Q: What does PBE give for In4AlP2As3 (C2) (remark: doubtful: it includes the strain energy of another functional's geometry)?
A: The energy of formation is -0.29 eV/atom.

Task: estimate the AM05 result for Sn2Si3Ge3C2 (P3m1, No. 156) (remark: doubtful: it includes the strain energy of another functional's geometry).
Answer: energy of mixing from Sn2Si3C5 and Sn2Si3Ge5 in the P3m1 structure 260.6 meV/atom

Q: What does r²SCAN give for the (100) surface of Li2AuNiO4 (I-4m2) (10.8 Å film)?
A: The density of states within about 0.2 eV of the Fermi level is 0.290 states/eV per atom.

Task: estimate the PBEsol result for the (010) surface of FeB-type TiSi (Pnma) (5.4 Å film).
Answer: surface energy 2.15 J/m2

Experimentally, RbMnF3 (Pm-3m) has a = 4.25 Å.
Task: estimate the PBEsol result for perovskite rubidium manganese fluoride.
Answer: lattice constant a 4.224 Å

Task: estimate the PBE result for ilmenite lithium niobate(10-11) surface (17.3 Å thick).
Answer: ionization energy 7.41 eV

Experiment gives undoped Ge0.8Si0.2 (alloy, Fd-3m) a band gap of 0.86 eV (single crystal).
Q: What does GFN1-xTB (tight binding) give for an As-for-Si substitution (As_{Si}) in Ge4Si (C2/m, No. 12) (16.7% As-doped)?
A: The calculated widest gap near the Fermi level is 0.250 eV and the calculated gap between filled and empty levels is 0.000 eV.

Q: What does PBEsol give for the (001) surface of SnGeSi (C2/m) (10.6 Å film, hydrogen-capped)?
A: The calculated band gap is 0.80 eV.

Q: What does PBE give for δ-tungsten mononitride(11-20) surface (5.7 Å thick)?
A: The mean distance to the nearest neighbour is 2.109 Å, the distance between the film's outermost nuclei is 4.139 Å and the shortest distance between two atoms is 2.090 Å.

Q: What does PBEsol give for Ge5Si (P21, No. 4)?
A: The lattice constant a is 5.649 Å, the lattice constant b is 5.648 Å and the lattice constant c is 8.892 Å.

Q: What does PET-MAD-S 1.6 (machine-learned potential) give for a neutral W monovacancy (V_{W}) in TaWS3Te (P3m1, No. 156) (vs. pure elements, 24 atoms/cell) (remark: doubtful: it includes the strain energy of another functional's geometry)?
A: The defect formation energy is 2.82 eV.

Task: estimate the PBE result for an As-for-Se substitution (As_{Se}) (site 1 of 2) in InGa3Se2S2 (P3m1, No. 156) (on 1 of 8 sublattice sites) (remark: doubtful: it includes the strain energy of another functional's geometry).
Answer: substitution energy 1.59 eV